With HSE06, we obtain for Li4WO5 (I4) a mean atomic volume of 8.9 Å^3/atom.

Calculations on Hf₆MoCo₅ (Immm, orthorhombic) with SevenNet-0 (machine-learned potential) yield a mean atomic volume of 16.2 Å^3/atom.

With r2SCAN, we obtain for K₄NiPdSe₄ (C2/m, monoclinic) a mean atomic volume of 26.4 Å^3/atom.

With PBEsol, we obtain for InGaAl₄N₂As₄ (C2/m, monoclinic) a mean atomic volume of 15.2 Å^3/atom.

With SevenNet-l3i5 (machine-learned potential), we obtain for Ge₄SSe₂Te (P2/m, monoclinic) (at 4.5 GPa) a mean atomic volume of 21.6 Å^3/atom.

With PBEsol, we obtain for Ni₃Zn₂PtCu₉ (Cm, monoclinic) a mean atomic volume of 11.6 Å^3/atom.

Calculations on Al5P2AsSb2 (R3m) (R3m order with 43% unlike pairs) with PBEsol yield a mean atomic volume of 24.3 Å^3/atom.

Measurements on SrLiAs (Pnma) find a volume of 23.13 Å³/atom (295 K, diffraction). Calculations on SrLiAs (P6₃/mmc, hexagonal) with MACE-MPA-0 (machine-learned potential) yield a mean atomic volume of 23.9 Å^3/atom.

With PBEsol, we obtain for LaScAl₂O₆ (R32, rhombohedral) a mean atomic volume of 10.2 Å^3/atom.

Calculations on Nb₂NiAs (P2₁/m, monoclinic) with r2SCAN yield a mean atomic volume of 15.4 Å^3/atom.

With vdW-DF2, we obtain for C₂H₄N₂S₂ (P2₁/c, monoclinic) a mean atomic volume of 13.3 Å^3/atom.

Calculations on Mg₄Zn₃O₇ (R3̄m, rhombohedral) (at 4 GPa) with PBEsol yield a mean atomic volume of 9.3 Å^3/atom.

With PBEsol, we obtain for Rb₂Al₂BiAsH₂ (Pm, monoclinic) (-0.8% uniaxial strain along [010]) a mean atomic volume of 25.4 Å^3/atom.

With r2SCAN, we obtain for RuFeCoGa (P4̄2m, tetragonal) a mean atomic volume of 12.5 Å^3/atom.

Calculations on Cd₃S₂Te (Cm, monoclinic) (Cm order) with r2SCAN yield a mean atomic volume of 28.4 Å^3/atom.

Calculations on HfOI₂ (R3m, rhombohedral) with vdW-DF-cx yield a mean atomic volume of 23.5 Å^3/atom.

Calculations on Zn₄SSe₃ (Amm2, orthorhombic) (-1% uniaxial strain along [010]) with r2SCAN yield a mean atomic volume of 21.8 Å^3/atom.

Calculations on WAs (P4/nmm) with rVV10 yield a mean atomic volume of 16.8 Å^3/atom.

With r2SCAN, we obtain for CuInSi₂O₆ (R3, rhombohedral) a mean atomic volume of 9.8 Å^3/atom.

Calculations on CFN (I4mm, tetragonal) with r2SCAN+D3(BJ) (remark: doubtful) yield a mean atomic volume of 15.9 Å^3/atom.

With HSE06, we obtain for CsMg3ZnSbAs2 (Pmm2) a mean atomic volume of 27.9 Å^3/atom.

In experiments on As4S3 (Pnma) at ambient pressure, the volume is 26.08 Å³/atom (diffraction). Calculations on dimorphite (As4S3) (Pnma) (at 1 GPa) with CHGNet 0.3.0+D3(BJ) (machine-learned potential) (remark: doubtful: it relaxed to a cell whose proportions differ from the given one's by over 8%) yield a mean atomic volume of 20.5 Å^3/atom.

Calculations on CaIrInSn (Cmc2₁, orthorhombic) (at 2 GPa) with HISS yield a mean atomic volume of 21.6 Å^3/atom.

Calculations on SnZrVS6 (P3m1) with PET-OMat-S+D3(BJ) (machine-learned potential) yield a mean atomic volume of 20.4 Å^3/atom.